Computed values

Compound & Symmetry & Case & experimental value & Theory & Result \\
\hline
rutile molybdenum dioxide & - & - & - & r²SCAN+U & incompressibility 245 GPa \\
FeNaS₂ & C2/c & - & - & DFT-r2SCAN & theoretical density 2.73 g/cm3; formation energy ΔEcp relative to the most competing phases 5 meV atom⁻¹; E_coh per atom 3.82 eV atom⁻¹ \\
Tm26S33 & Cm & wavelength: 633, thickness: 10 & - & r²SCAN, for the best-conducting or the mean polarisation & lowest plasmon energy (best-conducting or mean polarization) 1.92 eV \\
SnTa2O6 & Pbcn & - & SnTa2O6 (Cc): volume 12.85 Å³/atom (diffraction) & DFT-HSE06 & V/N 13.4 A^3/atom \\